Formula & Symmetry & System & Method & Calculated electronic band gap [eV] & experiment \\
\hline
Ge$_{2}$Y$_{2}$Te$_{5}$ & P$\bar{3}$m1, trigonal & +1.5% biaxial strain in the (0001) plane & DFT-PBE & 0.8 & - \\
CuIn & Pm-3m & on the lattice of AgIn & DFT-PBE & 0.0 & - \\
zinc-blende CdS & - & +1.5% biaxial strain in the (111) plane, other dimensions held & PBEsol0 & 2.6 & unstrained CdS (sphalerite, F-43m): band gap = 2.42 eV (298 K) \\
SnO & Pmn2$_{1}$, orthorhombic & -3% biaxial strain in the (010) plane, other dimensions held & r2SCAN+rVV10 & 1.6 & unstrained SnO (P4/nmm): band gap = 0.7 eV \\
GeAsO3 & Fm-3m & - & DFT-PBEsol & 0.6 & - \\
SnSrRb$_{2}$IBr$_{5}$ & Pmmm, orthorhombic & - & DFT-PBE & 1.4 & - \\
CuLi$_{2}$NaO$_{2}$ & I4mm, tetragonal & - & PBE+D3 & 2.5 & - \\
monoclinic WP$_{2}$ & - & +0.5% biaxial strain in the (010) plane & DFT-PBE & 0.0 & unstrained WP2 (Cmc21): band gap = 0 eV (a metal, no gap) \\
TiO$_{2}$ & Pnma, orthorhombic & -1.5% biaxial strain in the (001) plane & DFT (LDA) & 3.1 & unstrained TiO2 (anatase, I41/amd): band gap = 3.2 eV (bulk) \\
AgCo$_{2}$ & P$\bar{3}$m1, trigonal & on the lattice of Co2Pd & DFT-PBE & 0.0 & - \\
Al$_{2}$InAs$_{3}$ & P3m1, trigonal & on the lattice of GaAl2As3 & GW (G0W0@PBE) & 1.5 & - \\
WTaCN & Pmm2, orthorhombic & +2% biaxial strain in the (001) plane & DFT-PBEsol & 0.0 & - \\
PbSi$_{9}$ & I$\bar{4}$, tetragonal & +1.8% shear strain between [110] and [001] & HSE06@PBE & 0.9 & - \\
cubic CsO4Cl & F-43m & +1% uniaxial strain along [110] & GW (G0W0@PBE) & 8.5 & - \\
ordered Cd$_{0.5}$Hg$_{0.5}$Te & P$\bar{4}$m2, tetragonal & at 4 GPa & DFT-HSE06 & 0.9 & - \\
Mo$_{2}$Nb$_{3}$ZrC$_{3}$ & P3m1, trigonal & - & revTPSS & 0.0 & - \\
demicheleite-(I) (BiSI) & Pnma & - & HSE06@PBE & 2.5 & optical gap = 1.56 eV (light polarised E parallel to c) \\
YIn4N5 & I4/m & - & DFT-r2SCAN & 0.9 & - \\
ordered InSe$_{0.625}$S$_{0.375}$ & P3m1, trigonal & - & DFT (LDA) & 0.2 & - \\
VGe$_{3}$ & Pm$\bar{3}$n, cubic & - & DFT-r2SCAN & 0.0 & - \\
Ca3Hg2 & P4/mbm & +1.5% biaxial strain in the (110) plane & PBE+D3(BJ) & 0.0 & - \\
Mg$_{3}$PAs & Pmm2, orthorhombic & +3% biaxial strain in the (010) plane, other dimensions held & GW (G0W0@PBE) & 1.8 & - \\
ordered Hf$_{0.25}$Zr$_{0.25}$Ti$_{0.5}$O$_{2}$ & Cm, monoclinic & +1.12% shear strain between [010] and [100] & GLLB-SC & 5.1 & - \\
ordered Ga$_{0.5}$Al$_{1.5}$BAs$_{3}$ & Cm, monoclinic & -1.5% biaxial strain in the (001) plane & HSEsol & 1.0 & - \\
ordered W$_{0.75}$Mo$_{0.25}$Se$_{1.75}$Te$_{0.25}$ & P3m1, trigonal & +1% uniaxial strain along [1-100] & PBE0@PBE & 1.8 & - \\
α-Sn & - & - & rev-vdW-DF2 & 0.0 & band gap = 0.0 eV (α, 0 K) \\
NbTaO$_{5}$ & I4mm, tetragonal & - & revTPSS & 1.4 & - \\
ordered Ga$_{2}$S$_{1.5}$Te$_{1.5}$ & C2/m, monoclinic & on the lattice of As4S3Te3 & r2SCAN+rVV10 & 0.0 & - \\
SnSi$_{5}$C$_{6}$ & P3m1, trigonal & at 6 GPa & PW91 & 0.6 & - \\
AlGa$_{2}$LuS$_{6}$ & R3, rhombohedral & - & DFT-PBEsol & 1.3 & - \\
In7PAs6 & R3 & +1.5% biaxial strain in the (11-20) plane & DFT-HSE06 & 0.4 & - \\
YGaBN$_{3}$ & Cmcm, orthorhombic & - & rev-vdW-DF2 & 0.6 & - \\